Computed values

According to MS2, D022 vanadium trialuminide (space group I4/mmm) has a lattice constant a of 3.745 Å and a lattice constant c of 8.259 Å. When VAl3 (I4/mmm) is measured, a = 3.777, c = 8.324 Å (powder X-ray diffraction). According to rVV10, AlB2-type VB2 (space group P6/mmm) has a lattice constant a of 2.997 Å and a lattice constant c of 3.041 Å. When it is measured, a = 2.998, c = 3.057 Å (AlB2 type). According to vdW-DF3-opt2, EuCdGeS4 (space group Ama2) has a lattice constant a of 10.089 Å, a lattice constant b of 9.993 Å and a lattice constant c of 6.457 Å. At the BLYP level, monoclinic indium tantalate shows a lattice constant a of 4.920 Å, a lattice constant b of 5.943 Å, a lattice constant c of 5.274 Å and a cell angle β of 91.35 degrees. When InTaO4 (P2/c) is measured, a = 4.832 Å (powder XRD, on the paper's own axes).